Formula & Symmetry & Case & Theory & Remark & Result & lab value \\
\hline
TaNbSe8 & P422 & +1.6% biaxial strain in the (001) plane & PET-OMAD-S (machine-learned potential) & - & energy difference ΔE with respect to the unstrained lattice 4.145 meV atom⁻¹; ⟨σ$_{∥}$⟩ (tension positive) 1.812 GPa & - \\
ordered Si$_{0.5}$Sn$_{0.5}$ & Pmma & ε$_{biax}$ = -2.4% in the (100) plane & GGA-PBEsol & - & lattice parameter a 4.237 Å; unit cell dimension b 4.143 Å; c lattice constant 5.873 Å; volumetric mass density 4.729 g/cm³; nearest-neighbor distance averaged over all atoms 2.486 Å; shortest Si nearest-neighbour distance 2.422 Å & - \\
NbS2Cl2 & - & sheet, on the lattice of NbS2Br2 & GGA-PBEsol & - & ionization potential (IP) 5.6 eV & - \\
S1 Sb2 Se1 Te1 & - & two-dimensional structure, +3% biaxial strain in its plane & HSE06@PBE & doubtful & EA 4.4 eV & - \\
CrO (chromium(II) oxide) & P4$_{2}$/mmc & ε$_{biax}$ = +0.8% in the (001) plane & GGA-PBEsol & - & volume per atom 11 Å^3/atom & - \\
L21 LaAg$_{2}$In & - & +3% biaxial strain in (110), no Poisson relaxation & vdW-DF-C09 & - & density of electronic states g(E) within roughly 0.2 eV on either side of the Fermi level 0.429 states/eV per atom; Fermi velocity averaged over the Fermi surface 5.792 10⁵ m/s; energy difference ΔE with respect to the unstrained lattice 21.65 meV atom⁻¹; ⟨σ$_{∥}$⟩ (tension positive) 4.582 GPa & - \\
PdAuZn$_{2}$Ge$_{2}$ & R3m & - & PET-OMat-S (machine-learned potential) & - & elastic constant C$_{44}$ 8.13 GPa; Poisson's ratio (Voigt–Reuss–Hill average) 0.449; polycrystalline longitudinal sound velocity 3.433 km s⁻¹; v$_{t}$ (polycrystal) 1.044 km s⁻¹; Θ$_{D}$ (elastic) 133.4 K & - \\
L12 PdCu3 & Pm-3m & +2% biaxial strain in the (001) plane & PET-OMat-S (machine-learned potential) & - & volume per atom 13 Å^3/atom & unstrained PdCu3 (Pm-3m): volume = 12.56 Å³/atom (diffraction) \\
LaScAl$_{2}$O$_{6}$ & P$\bar{3}$m1 & ε$_{biax}$ = +0.5% in the (10$\bar{1}$0) plane & PET-OMat-S (machine-learned potential) & - & volume per atom 12 Å^3/atom & - \\
ordered CdS$_{0.5}$Se$_{0.5}$ & P4/mmm & uniaxially strained by +0.8% along [001] & GGA-PBEsol & - & lattice parameter a 3.896 Å; c lattice constant 5.577 Å; volumetric mass density 6.588 g/cm³; nearest-neighbor distance averaged over all atoms 2.755 Å; shortest Se nearest-neighbour distance 2.755 Å; longest Se bond length in the first coordination shell 2.789 Å & - \\
In$_{2}$GaSb$_{3}$ & Pm & uniaxially strained by +1.5% along [001] & GGA-PBE & - & energy difference ΔE with respect to the unstrained lattice 1.590 meV atom⁻¹; longitudinal stress in uniaxial tension (+) or compression (−) 1.016 GPa & - \\
Gd$_{2}$SiMoO$_{8}$ & I$\bar{4}$ & ε$_{biax}$ = +1.5% in the (001) plane & GGA-PBEsol & - & total magnetic moment per atom 1.2 μB per atom & - \\
Au$_{3}$La & P4/mmm & - & PET-OMAD-S (machine-learned potential) & - & softest optical mode frequency at q = 0 (negative if unstable) -37.32 cm-1 & - \\
LiBeAs & P4/nmm & - & r²SCAN+D3(BJ) & - & computed direct band gap 1.779 eV & - \\
SnO (tin monoxide) & Pmn2$_{1}$ & - & vdW-DF-cx & doubtful: it relaxed to a cell whose proportions differ from the given one's by over 8% & E$_{f}$ -1.3 eV atom⁻¹ & SnO (P4/nmm): formation enthalpy = -280.7 kJ/mol (298 K) \\
ordered Ta$_{0.5}$Nb$_{0.5}$N & P$\bar{6}$ & uniaxially strained by -4.5% along [0001] & GGA-PBE & - & density of electronic states g(E) within roughly 0.4 eV on either side of the Fermi level 0.117 states/eV per atom; energy difference ΔE with respect to the unstrained lattice 46.89 meV atom⁻¹; longitudinal stress in uniaxial tension (+) or compression (−) -29.75 GPa & - \\
TiCu & P$\bar{6}$m2 & - & vdW-DF-cx & - & volume per atom 14 Å^3/atom & TiCu (P4/mmm): volume = 14.08 Å³/atom (diffraction) \\
Sr$_{2}$Au$_{3}$Sb$_{3}$O$_{8}$ & R32 & - & GGA-PBE & - & volume per atom 16 Å^3/atom & - \\
YSc4N5 & R-3m & -1.6% biaxial strain in the (10-10) plane & PET-MAD-S 1.6 (machine-learned potential) & - & volume per atom 12 Å^3/atom & - \\
In3Al2GaSe4Te2 & - & sheet, +0.75% uniaxial strain along a shortest lattice vector & PET-MAD-S 1.6 (machine-learned potential) & - & energy difference ΔE with respect to the unstrained lattice 0.369 meV atom⁻¹; uniaxial membrane stress (negative in compression) 0.430 N/m & - \\
TiGeSi2O8 & Immm & - & MACE-MPA-0 (machine-learned potential) & - & compression modulus 242 GPa & - \\
TiTa$_{3}$Nb$_{2}$C$_{3}$ & Cm & - & GGA-PBEsol & - & volume per atom 13 Å^3/atom & - \\
C15 TiCo2 & Fd-3m & +3% uniaxial strain along [001] & optB88-vdW & doubtful: it includes the strain energy of another functional's geometry & energy difference ΔE with respect to the unstrained lattice 3.267 meV atom⁻¹ & - \\
B2 AuZn & - & - & r2SCAN meta-GGA & - & density of electronic states g(E) within roughly 0.2 eV on either side of the Fermi level 0.227 states/eV per atom & - \\
bixbyite indium oxide & - & - & SevenNet-0 (machine-learned potential) & - & E$_{f}$ -1.6 eV atom⁻¹ & formation enthalpy = -925.79 kJ/mol (cubic, 298.15 K) \\
ordered Cd$_{0.5}$Mg$_{0.5}$S$_{0.5}$Se$_{0.5}$ & P3m1 & - & B3LYP & - & computed VBM–CBM gap 2.6 eV & - \\
LiCrTiO4 & Imma & - & GGA-PBEsol & - & longest Cr bond length in the first coordination shell 1.983 Å & - \\
RuCoSi2 & P21 & - & WC & - & computed VBM–CBM gap 0.0 eV & - \\
CaFeGeO$_{4}$ & Pnma & - & PBE+U & - & volume per atom 14 Å^3/atom & - \\
MgGeN2 & R3m & -1.6% biaxial strain in the (0001) plane & WC & - & computed direct band gap 0.155 eV & MgGeN2 (Pna21): band gap = 4.28 eV (film, optical transmittance) \\
ordered PbHf$_{0.5}$Zr$_{0.5}$O$_{3}$ & R3m & uniaxially strained by +1% along [11$\bar{2}$0] & GGA-PBE & - & m$_{e}$* 0.34 mₑ & - \\
AlNbO$_{4}$ (aluminum niobate) & P$\bar{4}$m2 & - & r2SCAN meta-GGA & doubtful & m$_{e}$* 0.75 mₑ & - \\